HgAu2F8 (P4/mcc): calculated and measured properties

Volume: calculated: r²SCAN 15.91 Å³/atom | lab: 15.70 Å³/atom (diffraction)